First-principles data

ordered Cd0.2Zn0.8Se in I-4m2, #119
functional: PBE+D3
computed band gap: 0.94 eV
experimental value: Cd0.2Zn0.8Se (alloy, zincblende, F-43m): band gap = 2.37 eV (film, 300 K, spectroscopic ellipsometry)

AlAs3Ba3 in Cmce, #64, strained +1.5% in shear between [010] and [001]
functional: GGA-PBE
electron effective mass: 0.67 electron masses

AsNbSbTa in Imm2, #44, 7.5 GPa
functional: GGA-PBEsol
computed band gap: 0.00 eV

silicon(IV) oxide in I4/mmm, #139, under biaxial strain of +1% in the (001) plane
functional: r²SCAN
energy relative to the unstrained cell: 1.780 meV/atom
mean in-plane stress, positive in tension: 1.845 GPa

AgCl in F-43m
functional: LDA
computed band gap: 1.03 eV
experimental value: AgCl (Fm-3m): band gap = 3.2 eV (298 K)

AsB8N7 in Fmm2, #42
functional: PBE0@PBE
computed band gap: 3.25 eV

ZrTiSi4 in F222, +0.8% biaxial strain in the (010) plane
functional: r²SCAN
density of states within about 0.2 eV of the Fermi level: 0.334 states/eV per atom
energy relative to the unstrained cell: 2.464 meV/atom
mean in-plane stress, positive in tension: 3.254 GPa

Al13Mn4Si4 in F-43m, #216
functional: GGA-PBE
formation energy: -0.22 eV per atom

CoFeNiPt in Pmmm, #47, under biaxial strain of +2.4% in the (010) plane
functional: r²SCAN
density of states within about 0.2 eV of the Fermi level: 0.504 states/eV per atom
mean Fermi velocity: 4.634 10⁵ m/s
spin polarisation near the Fermi level: -44.49 %
largest spin moment on one atom: 3.189 μB

GeSi2 in I-4m2, #119, [001] axis strained by +2%, remaining dimensions unchanged
functional: PET-OMAD-S (machine-learned potential)
remark: without LO-TO splitting
highest zone-center phonon: 463 cm⁻¹

WSe3 in P-421m
functional: GGA-PBE
density: 4.009 g/cm³
mean distance to the nearest neighbour: 2.311 Å
lattice constant a: 13.23 Å
lattice constant c: 3.979 Å
mean distance from the Se site to its first shell of neighbours: 2.862 Å

CuGe4Se3Te2 in R3m, #160
functional: PET-OMAD-S (machine-learned potential)
volume: 21.8 Å³ per atom

Ge2HfSi2Ti in F222, #22
functional: GGA-PBE
lattice constant a: 5.047 Å
lattice constant b: 8.650 Å
lattice constant c: 8.912 Å
density: 7.304 g/cm³
mean distance to the nearest neighbour: 2.650 Å
shortest distance from Ti to its first shell of neighbours: 2.668 Å

In4S2SeTe in P3m1, #156, under biaxial strain of +3% in the (0001) plane
functional: PBE+D3(BJ)
volume: 30.1 Å³ per atom

Tl2SrPbI6 in C2/m, -4.5% biaxial strain in the (001) plane
functional: GGA-PBEsol
energy relative to the unstrained cell: 16.41 meV/atom
mean in-plane stress, positive in tension: -1.557 GPa

NaCl-type mercury(II) sulfide
functional: PET-OMat-S (machine-learned potential)
volume: 21.7 Å³ per atom
experimental value: HgS (F-43m): volume = 25.05 Å³/atom (diffraction)